We ran PBE+D3(BJ) on monoclinic CuZnAsCl in Cm, monoclinic and found that its cell volume per atom is 20.2 Å^3/atom.
We ran PBE+D3(BJ) on trigonal NbMoSSe₃ in P3m1, trigonal and found that its cell volume per atom is 19.8 Å^3/atom.
When tetragonal Sr₂IrO₄ in I4/mmm, tetragonal (external pressure of 1.5 GPa) is calculated with DFT (r2SCAN), the cell volume per atom is 13.8 Å^3/atom. As measured, Sr2IrO4 (I41/acd) at ambient pressure has a volume of 13.89 Å³/atom (diffraction).
We ran DFT (PBEsol) on monoclinic SnGeTe₂ in P2/m, monoclinic (P4/mmm ordering) and found that its cell volume per atom is 28.6 Å^3/atom.
We ran DFT (PBE) on Ti3W3Al2C4 in P-3m1 (-1.5% biaxial strain in the (10-10) plane) and found that its cell volume per atom is 12.1 Å^3/atom.
When HfSnS3Se in Cm (-2% biaxial strain in the (001) plane) is calculated with rev-vdW-DF2, the cell volume per atom is 22.9 Å^3/atom.
We ran MACE-MPA-0 (machine-learned potential) on MgZnSiO4 in Imma (+0.8% biaxial strain in the (001) plane) and found that its cell volume per atom is 10.2 Å^3/atom.
We ran DFT (PBE) on zinc-blende ZnSe in F-43m and found that its cell volume per atom is 23.5 Å^3/atom. Experimentally, ZnSe (F-43m) has a volume of 22.76 Å³/atom (diffraction).
We ran DFT (r2SCAN) on TiVSi2 in Pmmm and found that its cell volume per atom is 13.6 Å^3/atom.
We ran PET-OMAD-S+D3(BJ) (machine-learned potential) on orthorhombic Cs₂PbSnI₆ in Pmc2₁, orthorhombic ((001) in-plane biaxial strain of -0.75%) and found that its cell volume per atom is 39.5 Å^3/atom.
We ran MACE-MPA-0 (machine-learned potential) on tetragonal LaCo₂GeSi in I4mm, tetragonal and found that its cell volume per atom is 16.6 Å^3/atom.
When orthorhombic GeSb₂Se₂Te₂ in Imm2, orthorhombic (external pressure of 0.5 GPa) is calculated with DFT (r2SCAN), the cell volume per atom is 29.7 Å^3/atom.
When hexagonal BaMnO₃ in P6₃mc, hexagonal is calculated with DFT (PBEsol), the cell volume per atom is 13.4 Å^3/atom. As measured, BaMnO3 (P63/mmc) has a volume of 13.54 Å³/atom (diffraction).
We ran DFT (PBEsol) on rhombohedral FePdNi₂ in R3m, rhombohedral (-2% uniaxial deformation along [0001]) and found that its cell volume per atom is 11.7 Å^3/atom.
When tetragonal Mg₄CuO₅ in I4/mmm, tetragonal is calculated with DFT (PBE), the cell volume per atom is 9.8 Å^3/atom.
When monoclinic WGeSiO₆ in P2, monoclinic (external pressure of 6 GPa) is calculated with rev-vdW-DF2, the cell volume per atom is 14.2 Å^3/atom.